Calculated properties

Compound; Symmetry; Case; Theory; Remark; Result; lab value
calcite-type ZnCO3; -; -; HSE06+BSE; -; "exciton binding energy (lowest direct state) 1.580 eV; energy of the first bright exciton 6.060 eV; index of refraction n at a wavelength of 589 nm accounting for electron-hole attraction 1.842"; refractive index 1.7
TeO2; Fdd2; +3% biaxial strain in the (001) plane; HSE06+BSE; -; "exciton binding energy (lowest direct state) 0.466 eV; energy of the first bright exciton 4.334 eV; index of refraction n at a wavelength of 589 nm accounting for electron-hole attraction 2.362"; unstrained TeO2 (paratellurite, P41212): refractive index 2.41 (single crystal)
post-perovskite MgSiO3; -; -; HSE06+BSE; -; "exciton binding energy (lowest direct state) 0.512 eV; energy of the first bright exciton 6.675 eV; index of refraction n at a wavelength of 589 nm accounting for electron-hole attraction 1.814"; MgSiO3 (clinoenstatite): refractive index 1.66 (at 589 nm, single value)
YPO2S; P3m1; -; HSE06+BSE; -; "exciton binding energy (lowest direct state) 0.303 eV; index of refraction n at a wavelength of 589 nm accounting for electron-hole attraction 2.860"; -
AcKSe2; R-3m; -; HSE06+BSE; -; "exciton binding energy (lowest direct state) 0.482 eV; energy of the first bright exciton 3.087 eV; index of refraction n at a wavelength of 589 nm accounting for electron-hole attraction 2.503"; -
Sc2ZnGeN4; I-4; -; HSE06+BSE; -; "exciton binding energy (lowest direct state) 0.361 eV; index of refraction n at a wavelength of 589 nm accounting for electron-hole attraction 2.561"; -
Sr3Ti2HfO9 (strontium titanium hafnium oxide); P-3m1; -; HSE06+BSE; -; "exciton binding energy (lowest direct state) 0.623 eV; energy of the first bright exciton 3.509 eV; index of refraction n at a wavelength of 589 nm accounting for electron-hole attraction 2.283"; -
SnZrF6 (tin zirconium fluoride); R-3; -; G0W0+BSE; -; "exciton binding energy (lowest direct state) 1.302 eV; energy of the first bright exciton 6.099 eV; index of refraction n at a wavelength of 589 nm accounting for electron-hole attraction 1.547"; -
KAuI2 (potassium gold iodide); P6_3/mmc; -; HSE06+BSE; -; "exciton binding energy (lowest direct state) 1.439 eV; index of refraction n at a wavelength of 589 nm accounting for electron-hole attraction 1.947"; -
Rb3LaF6 (rubidium lanthanum fluoride); C2/m; -; HSE06+BSE; doubtful; "exciton binding energy (lowest direct state) 2.505 eV; energy of the first bright exciton 6.499 eV; index of refraction n at a wavelength of 589 nm accounting for electron-hole attraction 1.474"; -
scheelite WCaO4; -; at 12 GPa; HSE06+BSE; -; "exciton binding energy (lowest direct state) 1.234 eV; energy of the first bright exciton 4.742 eV; index of refraction n at a wavelength of 589 nm accounting for electron-hole attraction 2.107"; WCaO4 (tetragonal, I41/a) at ambient pressure: refractive index 1.92 (anisotropic)
SrLi6F8 (strontium lithium fluoride); R-3; -; HSE06+BSE; -; "exciton binding energy (lowest direct state) 1.857 eV; energy of the first bright exciton 7.956 eV; index of refraction n at a wavelength of 589 nm accounting for electron-hole attraction 1.465"; -
RbMgTlF4; I4mm; -2.4% biaxial strain in the (001) plane; HSE06+BSE; -; "exciton binding energy (lowest direct state) 0.906 eV; energy of the first bright exciton 4.257 eV; index of refraction n at a wavelength of 589 nm accounting for electron-hole attraction 1.829"; -
MgSnF6 (magnesium tin fluoride); Fm-3m; -; HSE06+BSE; -; "exciton binding energy (lowest direct state) 2.642 eV; energy of the first bright exciton 5.601 eV; index of refraction n at a wavelength of 589 nm accounting for electron-hole attraction 1.431"; -
RbNbO3 (rubidium niobium oxide); R3m; -; HSE06+BSE; -; "exciton binding energy (lowest direct state) 1.050 eV; energy of the first bright exciton 4.233 eV; index of refraction n at a wavelength of 589 nm accounting for electron-hole attraction 2.226"; -
CaBa2B2O6; C2/m; -; HSE06+BSE; -; "exciton binding energy (lowest direct state) 0.687 eV; index of refraction n at a wavelength of 589 nm accounting for electron-hole attraction 1.908"; -
Cs2CdZnF6; Fm-3m; -; HSE06+BSE; -; "exciton binding energy (lowest direct state) 0.825 eV; index of refraction n at a wavelength of 589 nm accounting for electron-hole attraction 1.661"; -
LaYO3 (lanthanum yttrium oxide); P-3m1; +2% uniaxial strain along [0001]; HSE06+BSE; doubtful; "exciton binding energy (lowest direct state) 0.527 eV; index of refraction n at a wavelength of 589 nm accounting for electron-hole attraction 2.152"; -
Na4H2ClBr; P2/m; at 6 GPa; HSE06+BSE; -; "exciton binding energy (lowest direct state) 0.730 eV; energy of the first bright exciton 4.478 eV; index of refraction n at a wavelength of 589 nm accounting for electron-hole attraction 1.971"; -
Rb2SnCl6 (rubidium tin chloride); P-3m1; -; G0W0+BSE; -; "exciton binding energy (lowest direct state) 1.516 eV; energy of the first bright exciton 4.650 eV; index of refraction n at a wavelength of 589 nm accounting for electron-hole attraction 1.700"; Rb2SnCl6 (Fm-3m): refractive index 1.665 (powder, at 589 nm, grain immersion in white light)
La3LuO6 (lanthanum lutetium oxide); P3m1; -; HSE06+BSE; doubtful; "exciton binding energy (lowest direct state) 0.592 eV; index of refraction n at a wavelength of 589 nm accounting for electron-hole attraction 2.169"; -
ferroelectric NbLiO3; -; -1% biaxial strain in the (11-20) plane; G0W0+BSE; -; "exciton binding energy (lowest direct state) 0.657 eV; energy of the first bright exciton 5.203 eV; index of refraction n at a wavelength of 589 nm accounting for electron-hole attraction 2.283"; unstrained NbLiO3 (R3c): refractive index 2.3 (at 488 nm, 298 K)
NaLi3Sr2Se4 (sodium lithium strontium selenide); Cm; -; HSE06+BSE; -; "exciton binding energy (lowest direct state) 0.560 eV; index of refraction n at a wavelength of 589 nm accounting for electron-hole attraction 2.397"; -
ZnZrF6 (zinc zirconium fluoride); R-3; +1.6% uniaxial strain along [0001], other dimensions held; HSE06+BSE; -; "exciton binding energy (lowest direct state) 2.713 eV; energy of the first bright exciton 6.563 eV; index of refraction n at a wavelength of 589 nm accounting for electron-hole attraction 1.529"; -
rock-salt SrO; Fm-3m; +2.4% biaxial strain in the (110) plane, other dimensions held; HSE06+BSE; -; "exciton binding energy (lowest direct state) 0.461 eV; index of refraction n at a wavelength of 589 nm accounting for electron-hole attraction 2.085"; unstrained SrO (rock-salt, Fm-3m): refractive index 1.87 (at 589 nm)
Rb3YBr6; R-3; on the lattice of Rb3ScBr6; HSE06+BSE; -; "exciton binding energy (lowest direct state) 1.615 eV; energy of the first bright exciton 4.263 eV; index of refraction n at a wavelength of 589 nm accounting for electron-hole attraction 1.882"; -
Ca2HgF6 (calcium mercury fluoride); Immm; +2.4% biaxial strain in the (001) plane, other dimensions held; HSE06+BSE; -; "exciton binding energy (lowest direct state) 1.706 eV; index of refraction n at a wavelength of 589 nm accounting for electron-hole attraction 1.659"; -
AlVO4 (aluminum vanadium oxide); F-43m; at 4.5 GPa; G0W0+BSE; -; "exciton binding energy (lowest direct state) 2.819 eV; energy of the first bright exciton 4.409 eV; index of refraction n at a wavelength of 589 nm accounting for electron-hole attraction 1.598"; -
HfZrO4 (hafnium zirconium oxide); P-4m2; at 2.5 GPa; HSE06+BSE; -; "exciton binding energy (lowest direct state) 0.412 eV; energy of the first bright exciton 5.395 eV; index of refraction n at a wavelength of 589 nm accounting for electron-hole attraction 2.326"; -
K2CaCl4; C2/m; +2% biaxial strain in the (010) plane, other dimensions held; HSE06+BSE; -; "exciton binding energy (lowest direct state) 1.036 eV; energy of the first bright exciton 5.329 eV; index of refraction n at a wavelength of 589 nm accounting for electron-hole attraction 1.740"; -
RbBa2TaO5 (rubidium barium tantalum oxide); Immm; -; G0W0+BSE; -; "exciton binding energy (lowest direct state) 0.812 eV; energy of the first bright exciton 4.627 eV; index of refraction n at a wavelength of 589 nm accounting for electron-hole attraction 2.076"; -
Rb2ZnCl4 (rubidium zinc chloride); I4/mmm; -; HSE06+BSE; -; "exciton binding energy (lowest direct state) 0.887 eV; energy of the first bright exciton 4.232 eV; index of refraction n at a wavelength of 589 nm accounting for electron-hole attraction 1.841"; -